crystal  space group  functional  remark  atomic volume [Å³ per atom]  lab value
MgZnO2  R3m  SevenNet-0 (machine-learned potential)  -  12.3  -
AlGa3N4  Cm, No. 8  GGA-PBEsol  -  11.1  -
Au3CuSn4  C2/m, No. 12  GGA-PBE  -  22.7  -
rutile TiO2  P42/mnm, No. 136  GGA-PBE  -  10.7  volume = 10.39 Å³/atom (diffraction)
1T-HfS2  -  SevenNet-0+D3(BJ) (machine-learned potential)  -  21.4  -
ZrTa2  I4/mmm, No. 139  EAM (force field)  -  19.4  -
Zr3Si2  P4/mbm, No. 127  DFT-LDA  -  17.8  -
ZrSnS4  Imma, No. 74  PET-MAD-S 1.6+D3(BJ) (machine-learned potential)  -  23.4  -
Zr2Se3S3  Pm, No. 6  PET-OMat-S+D3(BJ) (machine-learned potential)  -  21.8  -
Sc2GaN3  Cmc21, No. 36  r2SCAN meta-GGA  -  12.6  -
LiTbPb  F-43m  GGA-PBEsol  -  24.2  -
BiBr3  C2/m, No. 12  r²SCAN+D3(BJ)  -  35.7  volume = 36.37 Å³/atom (diffraction)
In2PAs  R3m, No. 160  PBE+D3(BJ)  -  27.5  -
TaP  I41md, No. 109  PET-MAD-S 1.6+D3(BJ) (machine-learned potential)  -  15.4  -
BaSrMn2O6  P-6m2, No. 187  GGA-PBEsol  not the ground state  12.9  -
NiP  Pbca, No. 61  MACE-MPA-0 (machine-learned potential)  -  12.7  volume = 12.72 Å³/atom (diffraction)
luzonite-type InGa3P4  P-43m  DFT-LDA  -  21.1  -
W3MoO8  Imm2, No. 44  PET-MAD-S 1.6+D3(BJ) (machine-learned potential)  -  11.7  -
TiWV2Ge8  C222  MACE-MPA-0 (machine-learned potential)  -  15.2  -
NbMo2  Fmmm, No. 69  GGA-PBEsol  -  16.0  -
m-ZrO2  -  PET-OMAD-S (machine-learned potential)  -  11.6  volume = 11.74 Å³/atom (diffraction)
Ta2NbVO10  Pm, No. 6  GGA-PBEsol  -  11.8  -
ZrTiV2Si8  C222  r2SCAN meta-GGA  -  13.9  -
Pb3S2Se  P-3m1, No. 164  PET-MAD-S 1.6 (machine-learned potential)  -  27.7  -
InAlN2  Pmc21, No. 26  GGA-PBE  -  13.1  -
AgHF2  R-3m  GGA-PBEsol  -  13.8  -
RuCuAl4  R-3m, No. 166  MACE-MPA-0 (machine-learned potential)  -  16.7  -
tetragonal Cu2HgI4  -  GGA-PBE  -  35.0  volume = 32.45 Å³/atom (diffraction)
2H-CdI2  -  PET-OMAD-S+D3(BJ) (machine-learned potential)  -  32.2  CdI2 (P3m1): volume = 35.48 Å³/atom (diffraction)
PtMn  P4/mmm, No. 123  GGA-PBE  -  15.1  volume = 14.66 Å³/atom (diffraction)
ZrTaC2  P4/mmm, No. 123  MACE-MPA-0 (machine-learned potential)  -  12.1  -
LaRhSb  P-62m, No. 189  GGA-PBE  -  23.7  -